How well do first-principles methods describe NdAuIn (P-62m)?

Volume
- lab: 23.64 Å³/atom (diffraction)
- calculated, DFT-PBEsol: 23.57 Å³/atom
- calculated, DFT-r2SCAN: 24.31 Å³/atom